First-principles data

- C6 Cr1 Mo1 Si4 [P3m1]: MACE-MPA-0 (machine-learned potential) elastic constant C44 69.39 GPa, Poisson's ratio (Hill average) 0.261, longitudinal speed of sound in a polycrystal 8.317 km/s, transverse speed of sound in a polycrystal 4.727 km/s, elastic Debye temperature 703.7 K
- MgZr2In [Fm-3m]: PET-OMAD-S (machine-learned potential) (remark: without LO-TO splitting) highest zone-center phonon 256 cm⁻¹
- Pd5Al7 [I4mm]: HSE06 theoretical band gap 0.00 eV
- Au2 Mg2 P4 Sr3 [P-3m1]: PBEsol elastic constant C44 39.66 GPa, Poisson's ratio (Hill average) 0.234, longitudinal speed of sound in a polycrystal 4.700 km/s, transverse speed of sound in a polycrystal 2.769 km/s, elastic Debye temperature 323.2 K
- Sr4PtPd [C2/m], on the lattice of Ba4PtPd: r2SCAN (remark: without LO-TO splitting) highest zone-center phonon 112 cm⁻¹
- HgNi [Pm-3m]: HSE06 volume 15.1 Å³ per atom; vs measured: HgNi (P4/mmm): volume 13.98 Å³/atom (diffraction)
- As2 Ca1 Cu2 La1 [P-3m1], using the CaLaPd₂As₂ cell parameters: HSE06 lowest optical phonon at the zone centre (negative if imaginary) 85.55 cm⁻¹
- Pb1 Se2 Sn1 [P4/mmm], +1.6% (001) biaxial strain, out-of-plane dimension fixed: PBEsol lowest optical phonon at the zone centre (negative if imaginary) -50.78 cm⁻¹
- LaCoZnGa2 [I-4m2]: HSEsol (remark: without LO-TO splitting) highest zone-center phonon 215 cm⁻¹
- As4 Ca1 Cd5 [P-3m1]: HSE06 (remark: doubtful) theoretical band gap 0.20 eV
- Ge1 O8 Si1 Zr2 [I-4]: PET-MAD-S 1.6 (machine-learned potential) mean lattice thermal conductivity at 300 K 10.98 W/(m K), lattice thermal conductivity across the c axis at 300 K 12.73 W/(m K), lattice thermal conductivity along the c axis at 300 K 7.471 W/(m K), mean lattice thermal conductivity at 300 K with a single isotope of each element 11.17 W/(m K)
- TiNi5Al4 [P4/mmm]: LDA density of states within about 0.2 eV of the Fermi level 0.673 states/eV per atom
- Cd3 Mg2 S5 [Imm2], +2% (100) biaxial strain, out-of-plane dimension fixed: SevenNet-l3i5+D3(BJ) (machine-learned potential) energy relative to the unstrained cell 7.346 meV/atom, mean in-plane stress, positive in tension 2.361 GPa
- Ge1 O8 Sc4 [C2/m]: r2SCAN mean distance from Sc to its 4 nearest neighbours 2.052 Å
- Cu1 Mo1 Rh1 [Imm2]: r2SCAN-L volume 13.8 Å³ per atom
- HfRuIrGa [F-43m]: LDA density of states within about 0.2 eV of the Fermi level 0.086 states/eV per atom, shear modulus (Hill average) 113.0 GPa, Young's modulus (Hill average) 294.7 GPa, elastic constant C11 391.8 GPa, elastic constant C12 181.1 GPa, elastic constant C44 118.3 GPa